First-principles data

formula & space group & system & functional & remark & volume [Å³/atom] & measured \\
\hline
tetragonal manganese zinc tin nitride (Mn6ZnSnN2) & No. 123 & - & LDA & - & 10.4 & - \\
tetragonal K2CN2 & No. 139 & - & SevenNet-0 (machine-learned potential) & - & 24.4 & - \\
Ag2SnSSe2 & Cmc21 & - & SOGGA & - & 25.3 & - \\
Fr2AsOF5 & I4mm & - & PBEsol & doubtful: the cell isn't fully relaxed & 21.4 & - \\
Dy2BiO2 & I4/mmm & at 2.5 GPa & PET-OMat-S (machine-learned potential) & - & 19.8 & - \\
rhombohedral Pt-Ni-Al compound PtNi2Al4 & No. 166 & - & r2SCAN & - & 15.0 & - \\
Rh10SnGe5 & Pm & -3% biaxial strain in the (001) plane & r2SCAN & - & 14.2 & - \\
trigonal Ni-Au compound Ni7Au2 & No. 162 & - & MACE-MPA-0 (machine-learned potential) & - & 12.7 & - \\
monoclinic tungsten tin platinum sulfide (WSnPt2S8) & No. 12 & - & PET-OMat-S (machine-learned potential) & - & 22.2 & - \\
tetragonal strontium tungsten oxide (SrWO4) & No. 141 & - & PBEsol & - & 16.8 & - \\
monoclinic V-Al compound V5Al & No. 12 & - & PBEsol & - & 13.3 & - \\
rhombohedral Rh-Tl compound Rh3Tl4 & No. 166 & - & LDA & - & 18.9 & - \\
NbMoIr2Co4 & Cmmm & - & PBEsol & - & 12.5 & - \\
rhombohedral magnesium vanadium oxide (MgVO3) & No. 148 & ferromagnetic order & PBEsol & - & 9.8 & MgVO3 (Cmmm): volume 13.88 Å³/atom (diffraction) \\
TaWN2 & P-6m2 & -1.2% biaxial strain in the (0001) plane & LDA & - & 10.0 & - \\
rhombohedral ordered In0.8Ga0.2P & No. 166 & - & MACE-MPA-0 (machine-learned potential) & - & 20.2 & - \\
trigonal chromium bismuth telluride (Cr2BiTe6) & No. 162 & ferromagnetic order & PBEsol & - & 27.4 & - \\
triclinic C16H14IN3Se2 & No. 1 & - & rVV10 & doubtful: the cell isn't fully relaxed & 11.6 & - \\
Cu2MnSiS3Se & Cm & at 5 GPa & PBEsol & - & 17.6 & - \\
SrMgAg5 & I-4m2 & -1% biaxial strain in the (001) plane & PET-MAD-S 1.6 (machine-learned potential) & - & 20.5 & - \\
RbAlS2 & Ama2 & - & PBEsol & - & 30.8 & - \\
monoclinic yttrium scandium gallium oxide (Y3ScGa4O12) & No. 6 & - & HSE06 & - & 10.7 & - \\
monoclinic ordered Hg0.5Zn0.5Se & No. 8 & -1.5% [11-20] uniaxial strain & BEEF-vdW & - & 27.6 & - \\
orthorhombic Cu2ZnGeSe4 & No. 39 & - & PET-MAD-S 1.6 (machine-learned potential) & - & 21.9 & Cu2ZnGeSe4 (I-42m): volume 21.73 Å³/atom (diffraction) \\